| Crystal | Space group | Case | Method | Remark | Shear sound speed (polycrystalline) [km/s] | Elastic-constant Debye temperature T_D [K] | measured |
|---|---|---|---|---|---|---|---|
| Fe₂NbV₃ | P4/mmm, #123 | - | PBEsol | - | 2.177 | 314.7 | - |
| Pd6PbSb | Cm | - | MACE-MPA-0 (machine-learned potential) | - | 1.862 | 241.8 | - |
| FeMgPd₆ | Cmmm, #65 | - | PET-OMat-S (machine-learned potential) | - | 2.241 | 302.7 | - |
| Ni5Au | P4/mmm | - | r2SCAN | - | 2.545 | 373.3 | - |
| Sr2CrTaO6 | P4/mbm | - | PET-OMat-S (machine-learned potential) | not the ground state | 3.811 | 538.5 | - |
| hafnium germanate | Cmmm, #65 | - | PBEsol | - | 3.808 | 569.5 | - |
| In2Al2PSb3 | P-4m2 | - | PBEsol | - | 2.374 | 254.9 | - |
| Co₃Ta | I4/mmm, #139 | using the TaIr₃ cell parameters | PBEsol | - | 2.174 | 291.9 | - |
| HfMnSb₂ | P3̄m1, #164 | - | HSE06 | - | 2.179 | 249.3 | - |
| Nb2Rh | Fmmm | - | r2SCAN | - | 2.363 | 311.9 | - |
| AuNaSe | Cmme, #67 | - | r2SCAN | - | 1.018 | 115.0 | - |
| Fe₆Ni₂PdPt₃ | P4/mmm, #123 | - | PBEsol | - | 2.939 | 419.7 | - |
| Ag₂Br₂HgI₂ | P1, #1 | - | GFN1-xTB (tight binding) | - | 1.018 | 103.1 | - |
| CrFe2Ni9 | P4/mmm | - | PBEsol | - | 3.546 | 535.5 | - |
| ordered ZnS₀.₇₅Te₀.₂₅ | Pm, #6 | - | r2SCAN | - | 2.603 | 310.5 | - |
| As₂S₂Sb₄Se | P1̄, #2 | atomic ordering with P1̄ symmetry | PET-OMAD-S (machine-learned potential) | - | 1.476 | 164.4 | - |
| GeLa₄P₂Se | P1̄, #2 | - | PET-OMat-S (machine-learned potential) | - | 2.488 | 269.4 | - |
| PdTa₃ | Cmmm, #65 | - | PBEsol | - | 2.026 | 265.3 | - |
| B₄Fe₃Mo | P1̄, #2 | - | MACE-MPA-0 (machine-learned potential) | - | 4.175 | 676.4 | - |
| FeIr₆Ti | P6̄m2, #187 | - | r2SCAN | not the ground state | 2.879 | 396.2 | - |
| Cd2Zn2SeTe3 | P-4m2 | - | PBEsol | - | 1.759 | 190.4 | - |
| Cu₂Si₂U | I4/mmm, #139 | - | PBEsol | - | 2.792 | 374.7 | - |
| ordered SrMg₀.₂₅Zn₀.₇₅ | I4₁/amd, #141 | - | PET-OMAD-S (machine-learned potential) | - | 2.137 | 227.8 | - |
| As₃Cd₂CsMg₂ | Pmmm, #47 | - | HSE06 | - | 1.897 | 207.4 | - |
| CrHf₂MoN₂ | Amm2, #38 | - | PBEsol | - | 2.838 | 403.9 | - |
| SrLi2SiTe4 | I222 | - | SOGGA | - | 1.738 | 189.2 | - |
| HfCr3N2 | P4mm | - | r2SCAN | doubtful | 4.092 | 590.7 | - |
| CdCu₂S₃SeSi | Cm, #8 | - | PBEsol | - | 2.475 | 307.3 | - |
| NbS2 | Pa-3 | - | optPBE-vdW | - | 2.734 | 343.0 | NbS2 (P63/mmc): Debye temperature = 304 K (powder, calorimetric, relaxation calorimetry) |
| CaLaGaSn | Amm2 | - | HSE06 | - | 2.501 | 267.0 | - |
| Ag₃Au₄CdIn | P1̄, #2 | ordering with P1̄ symmetry, 100% of pairs unlike | PET-OMat-S (machine-learned potential) | - | 1.186 | 151.2 | - |
| AgSiU | P6₃/mmc, #194 | - | PBEsol | - | 2.105 | 267.7 | - |